DFT results

| crystal | space group | case | functional | remark | result | lab value |
|---|---|---|---|---|---|---|
| Cd4MgS2Se3 | No. 160 | - | GGA-PBEsol | - | electron effective mass 0.10 electron masses | - |
| InGaAl2Sb4 | P-42m | - | PET-OMat-S+D3(BJ) (machine-learned potential) | without LO-TO splitting | highest zone-center phonon 316 cm⁻¹ | - |
| Cu2S3SeSiSr | No. 1 | +1.6% (001) biaxial strain | PET-OMat-S (machine-learned potential) | - | energy relative to the unstrained cell 3.948 meV/atom; mean in-plane stress, positive in tension 1.775 GPa | - |
| O2SbSc4Te | No. 187 | - | GGA-PBEsol | - | phonon-limited resistivity at 300 K 45 μΩ cm | - |
| chalcopyrite zinc germanium arsenide | - | P = 2 GPa | r²SCAN | without LO-TO splitting | highest zone-center phonon 281 cm⁻¹ | ZnGeAs2 (I-42d) at ambient pressure: highest zone-centre phonon = 276 cm⁻¹ (room-temperature micro-Raman) |
| Al2InN5Sc2 | No. 160 | - | HSE | - | electron effective mass 0.50 electron masses | - |
| PtPd3 | P-6m2 | - | MS0 | - | density of states within about 0.2 eV of the Fermi level 1.825 states/eV per atom; mean Fermi velocity 2.824 10⁵ m/s; energy relative to the Pm-3m structure 36.43 meV/atom | - |
| wurtzite GaN | P63mc | +3% biaxial strain in the (11-20) plane | BEEF-vdW | - | energy relative to the unstrained cell 22.81 meV/atom; mean in-plane stress, positive in tension 10.09 GPa | - |
| ZrGeO4 | I41/a | +0.75% biaxial strain in the (001) plane | PET-MAD-S 1.6 (machine-learned potential) | - | lowest optical phonon at the zone centre (negative if imaginary) 165.0 cm⁻¹ | - |
| MoV | No. 221 | - | r²SCAN | - | density of states within about 0.2 eV of the Fermi level 0.687 states/eV per atom; mean Fermi velocity 6.594 10⁵ m/s; shear modulus (Hill average) 62.45 GPa; Young's modulus (Hill average) 172.3 GPa; elastic constant C11 395.7 GPa; elastic constant C12 160.2 GPa | - |
| BaZrF6 | Cmme | +1.5% biaxial strain in the (001) plane | HSE | - | calculated band gap 8.7 eV | - |
| Zr3SnO8 | P-43m | - | revTPSS | - | volume 11 Å³ per atom | - |
| Fe2As2O7 | C2/m | on the lattice of Fe2P2O7 | WC | - | density of states within about 0.4 eV of the Fermi level 0.520 states/eV per atom; spin polarisation near the Fermi level -97.91 %; largest spin moment on one atom 3.490 μB | - |
| CTiW | No. 109 | - | r²SCAN-L | - | density of states within about 0.4 eV of the Fermi level 0.423 states/eV per atom | - |
| BaHP | No. 160 | - | GGA-PBEsol | - | volume 24 Å³ per atom | - |
| LuNb2O8Sc | No. 8 | - | HSE | - | calculated band gap 4.9 eV | - |
| BNiRh2Y | No. 123 | - | optB88-vdW | - | density of states within about 0.2 eV of the Fermi level 0.073 states/eV per atom | - |
| BaPbPdSi2 | No. 107 | - | r²SCAN | without LO-TO splitting | highest zone-center phonon 259 cm⁻¹ | - |
| B2CTe | I-42d | - | GGA-PBEsol | - | shear modulus (Hill average) 143.4 GPa; Young's modulus (Hill average) 337.3 GPa; elastic constant C11 342.9 GPa; elastic constant C12 61.45 GPa; elastic constant C13 109.8 GPa; elastic constant C33 314.2 GPa | - |
| Ga4NAs2Sb | I-42m | - | PET-OMat-S (machine-learned potential) | without LO-TO splitting | highest zone-center phonon 494 cm⁻¹ | - |
| Si4TaTe4Zr3 | No. 107 | - | rVV10 | - | formation energy -0.6 eV per atom | - |
| AuAg3 | P-6m2 | - | GGA-PBEsol | - | volume 17 Å³ per atom | - |
| C2HfSc | No. 194 | - | r²SCAN | - | volume 13 Å³ per atom | - |
| AsNSr6 | No. 12 | - | HISS | without LO-TO splitting | highest zone-center phonon 274 cm⁻¹ | - |